Calculated properties

Calculations on a thin (0001)-oriented layer of Cd₂SrP₂ (slab thickness of about 15 Å, indexed in the ordered cell, Cd atoms nearest the surface replaced with Zn) with HSE06@PBE yield a theoretical E_gap of 1.16 eV.

With revPBE, we obtain for the (0001) surface plane of hexagonal close-packed Li (10.0-Å-thick slab) a theoretical E_gap of 0.00 eV. In the lab, bulk Li (phase not stated) shows a band gap of 0 eV (a metal, no gap).

With HSE06, we obtain for the (1 0 0) surface plane of PbHf₂Si [Pmn2₁, #31] (7.9-Å-thick slab) a theoretical E_gap of 0.00 eV.

With HSE06, we obtain for an ultrathin sheet of AlBP₂ a theoretical E_gap of 2.27 eV.

Calculations on Sn₂TaS₃Se₃ [Cm, #8] with r²SCAN+D3(BJ)+SOC yield a theoretical E_gap of 0.00 eV.

With LDA, we obtain for the (1 1 0) surface plane of AlCo₂Nb [P4/mmm, #123] (5.9-Å-thick slab) a theoretical E_gap of 0.00 eV.

Calculations on a sheet of Ge4H with HSE06 yield a theoretical E_gap of 0.80 eV.

With LDA+U, we obtain for TiZrBa₂O₆ [Fm3̄m, #225] a theoretical E_gap of 2.67 eV. Experimentally, TiZrBa2O6 (alloy, Pm-3m) has a band gap of 3.3 eV (diffuse reflectance).

With PBE0@PBE, we obtain for SnPbCs₂Br₄Cl₂ [I4/mmm, #139] a theoretical E_gap of 2.21 eV.

Calculations on the (0 1 0) surface plane of monoclinic TiO (4.1-Å-thick slab) with r2SCAN yield a theoretical E_gap of 0.00 eV.

Calculations on MoTi₂N₃ [Immm, #71] with PBEsol yield a theoretical E_gap of 0.00 eV.

Calculations on the (10-11) surface of trigonal Te [P3121] (9.5 Å film) with PBE (remark: doubtful: the gap is so narrow that the bands may be crossed or inverted) yield a theoretical E_gap of 0.10 eV. In experiments on bulk Te (P3121), the band gap is 0.33 eV (298 K).

Calculations on the (1 0 0) surface plane of tetragonal HfSrO₃ [I4/mcm, #140] (11.4-Å-thick slab) with PBEsol yield a theoretical E_gap of 3.98 eV. When bulk HfSrO3 (cubic perovskite, Pm-3m) is measured, the band gap is 6.1 eV.

Calculations on the (11-20) surface of GaBSb2 [R3m] (8.0 Å film) with PBEsol yield a theoretical E_gap of 0.28 eV.

Calculations on the (1 0 0) surface plane of AlPO₄ [I4̄, #82] (7.6-Å-thick slab) with HSE06@PBE yield a theoretical E_gap of 5.60 eV. Measurements on bulk AlPO4 (phase not stated) find an optical gap of 8.1 eV.

Calculations on ordered Ga₀.₅Al₀.₅N [Pmn2₁, #31] with HSE06@PBE yield a theoretical E_gap of 4.27 eV.

With HSE06@PBE, we obtain for the (001) surface of ZnP2 [P41212] (13.8 Å film) a theoretical E_gap of 2.19 eV. In the lab, bulk ZnP2 (P43212) shows a band gap of 2.1 eV (single crystal, indirect gap).

With PBE+D3(BJ), we obtain for the (010) surface of AgCuS2 [P21/c] (7.2 Å film) a theoretical E_gap of 0.00 eV.

Calculations on an ultrathin sheet of Hf₃SSe₅ [Cm, #8] (1L) with HSE06@PBE yield a theoretical E_gap of 1.38 eV.

With HSE06, we obtain for the (101̄0) surface plane of LiCl [P6₃mc, #186] (6.8-Å-thick slab) a theoretical E_gap of 7.10 eV. In experiments on bulk LiCl (NaCl structure, Fm-3m), the band gap is 9.3 eV.

With HSEsol, we obtain for a sheet of Janus SnSSe [P3m1] (3 layers) a theoretical E_gap of 1.28 eV. When SnSSe (alloy, P-3m1) is measured, the band gap is 1.59 eV (nanostructure, diffuse reflectance).

With HSE06@PBE, we obtain for the (1 1 0) surface plane of NaRbHI [P4mm, #99] (12.3-Å-thick slab) a theoretical E_gap of 4.10 eV.

Calculations on the (0 0 1) surface plane of NiMgTe₄ [P2₁/c, #14] (13.4-Å-thick slab) with PBEsol yield a theoretical E_gap of 0.00 eV.

Calculations on Li₃PS₄ [I4̄2m, #121] with GW (G₀W₀@PBEsol) yield a theoretical E_gap of 4.41 eV.

With rev-vdW-DF2, we obtain for an ultrathin sheet of orthorhombic GeSe (4L) a theoretical E_gap of 0.83 eV. In the lab, GeSe (Pnma) shows a band gap of 1.26 eV (nanostructure, 4 layers, diffuse reflectance).

With PW91, we obtain for an ultrathin sheet of PbCl₂ a theoretical E_gap of 3.04 eV.

With PBE, we obtain for Li4Cl3Br [R-3m] a theoretical E_gap of 5.06 eV.

Calculations on the (1 0 0) surface plane of Pd₂LaSb₂ [P4/nmm, #129] (6.9-Å-thick slab) with PBE yield a theoretical E_gap of 0.00 eV. Experimentally, bulk Pd2LaSb2 (P4/nmm) has a band gap of 0 eV (a metal, no gap).

With HSE06@PBE, we obtain for the (010) surface of HfZrO4 [P21/m] (3.6 Å film) a theoretical E_gap of 5.44 eV.

Calculations on Al₂InSrSb [P3m1, #156] with LDA yield a theoretical E_gap of 0.00 eV.

With HSE06@PBE, we obtain for the (010) surface of Zn3SSeTe [Cm] (4.1 Å film) a theoretical E_gap of 3.48 eV.

Calculations on AlInGa2S6 [R3] with LDA yield a theoretical E_gap of 0.96 eV.